RPBE predicts that ordered Sc$_{0.75}$Al$_{0.25}$N (Pm-3m) (remark: without LO-TO splitting) has a top optical phonon of 539 cm-1.

PET-OMat-S (machine-learned potential) gives PbAu$_4$GeP$_4$ (Amm2) (remark: without LO-TO splitting) a top optical phonon of 502 cm-1.

PET-OMAD-S+D3(BJ) (machine-learned potential) gives Ga$_4$Te$_2$SeS (Cm) (remark: without LO-TO splitting) a top optical phonon of 317 cm-1.

DFT (PBE) predicts that MgGeN2 (P3m1) (remark: without LO-TO splitting) has a top optical phonon of 794 cm-1.

PET-OMAD-S (machine-learned potential) predicts that CuPt-ordered In$_{0.5}$Ga$_{0.5}$As (R3m) (biaxially strained by -1% in the (0001) plane) (remark: without LO-TO splitting) has a top optical phonon of 243 cm-1.

PET-OMat-S (machine-learned potential) predicts that AgAuI$_2$ (R3m) (remark: without LO-TO splitting) has a top optical phonon of 110 cm-1.

PET-OMat-S (machine-learned potential) predicts that Cr$_3$Ta$_3$N$_4$ (P4mm) (remark: without LO-TO splitting) has a top optical phonon of 665 cm-1.

PET-OMat-S (machine-learned potential) predicts that In$_2$BaSi$_2$ (P4mm) (remark: without LO-TO splitting) has a top optical phonon of 266 cm-1.

DFT (PBE) gives AlSc$_2$N$_3$ (I4/mmm) (remark: without LO-TO splitting) a top optical phonon of 699 cm-1.

PET-OMat-S (machine-learned potential) gives NiPtFe$_2$ (Pmmm) (remark: without LO-TO splitting) a top optical phonon of 242 cm-1.

GFN1-xTB (tight binding) predicts that ordered Ge$_{0.75}$Si$_{0.25}$ (C2/m) (remark: without LO-TO splitting) has a top optical phonon of 384 cm-1.

DFT (PBEsol) predicts that Al3PAs2 (Imm2) (remark: without LO-TO splitting) has a top optical phonon of 417 cm-1.

DFT (PBEsol) gives Al$_4$NiPt$_3$ (R3) (biaxially strained by +0.5% in the (0001) plane) (remark: without LO-TO splitting) a top optical phonon of 367 cm-1.

DFT (PBEsol) predicts that B2 IrSc (Pm-3m) (remark: without LO-TO splitting) has a top optical phonon of 214 cm-1.

DFT (PBEsol) predicts that ordered Al$_{0.5}$In$_{0.5}$N (R-3m) (remark: without LO-TO splitting) has a top optical phonon of 607 cm-1.

DFT (PBE) predicts that rock-salt TiC (Fm-3m) (at a pressure of 9 GPa) (remark: without LO-TO splitting) has a top optical phonon of 547 cm-1.

DFT-LDA gives matlockite (PbFCl) (P4/nmm) (-2.25% equibiaxial strain in (001), other strain components zero) (remark: without LO-TO splitting) a top optical phonon of 321 cm-1.

PET-OMAD-S (machine-learned potential) gives GeSi$_2$O$_6$ (C2) (+2% [001] uniaxial strain) (remark: without LO-TO splitting) a top optical phonon of 1091 cm-1.

DFT (PBEsol) gives ZrSnBa$_2$O$_6$ (P4/mmm) (remark: without LO-TO splitting) a top optical phonon of 705 cm-1.

PET-OMat-S (machine-learned potential) gives Ga$_2$InBAs$_4$ (P3m1) (remark: without LO-TO splitting) a top optical phonon of 576 cm-1.

SevenNet-0 (machine-learned potential) gives AlTlMg$_2$I$_8$ (Cmmm) (remark: without LO-TO splitting) a top optical phonon of 261 cm-1.

PET-OMAD-S (machine-learned potential) predicts that a two-dimensional structure of SnTiSSe$_3$ (uniaxially strained by +1% along a shortest lattice vector) (remark: without LO-TO splitting) has a top optical phonon of 317 cm-1.

PET-OMat-S (machine-learned potential) predicts that Ir3AuAlB7 (Pm) (remark: without LO-TO splitting) has a top optical phonon of 725 cm-1.

PET-MAD-S 1.6 (machine-learned potential) predicts that InF$_3$ (Pm-3m) (remark: without LO-TO splitting) has a top optical phonon of 560 cm-1.

DFT (PBE) predicts that α-quartz SiO$_2$ (P3$_2$21) (biaxially strained by -2% in the (0001) plane) (remark: without LO-TO splitting) has a top optical phonon of 1133 cm-1. Experiment gives unstrained SiO2 (P3221) a highest zone-centre phonon of 1157 cm⁻¹ (1.5 K, infrared reflectivity fit).

PET-OMat-S (machine-learned potential) predicts that WNb$_3$O$_8$ (Cmmm) (remark: without LO-TO splitting) has a top optical phonon of 690 cm-1.

MACE-MPA-0 (machine-learned potential) gives Pd$_2$PbO$_3$ (Cmmm) (remark: without LO-TO splitting) a top optical phonon of 599 cm-1.

PET-OMat-S (machine-learned potential) gives SnAlAu$_5$Ag (R3m) (remark: without LO-TO splitting) a top optical phonon of 184 cm-1.

r²SCAN+D4 predicts that rock-salt CsCl (Fm-3m) (remark: without LO-TO splitting) has a top optical phonon of 103 cm-1. When CsCl (Pm-3m) is measured, the highest zone-centre phonon is 101 cm⁻¹ (film, far-infrared transmission).

revPBE gives ordered ZnS$_{0.5}$Se$_{0.5}$ (P-4m2) (remark: without LO-TO splitting) a top optical phonon of 263 cm-1.

DFT (PBEsol) predicts that ZnTe (F-43m) (remark: without LO-TO splitting) has a top optical phonon of 181 cm-1. In experiments on ZnTe (F-43m), the highest zone-centre phonon is 177 cm⁻¹ (zinc blende, single crystal, 300 K, off-resonance Raman).

DFT (PBEsol) predicts that rutile TiO2 (P42/mnm) (-1% biaxial strain in the (001) plane) (remark: without LO-TO splitting) has a top optical phonon of 814 cm-1. Measurements on unstrained TiO2 (rutile, P42/mnm) find a highest zone-centre phonon of 24.78 THz, or 826.6 cm⁻¹ (B2g mode, Raman scattering).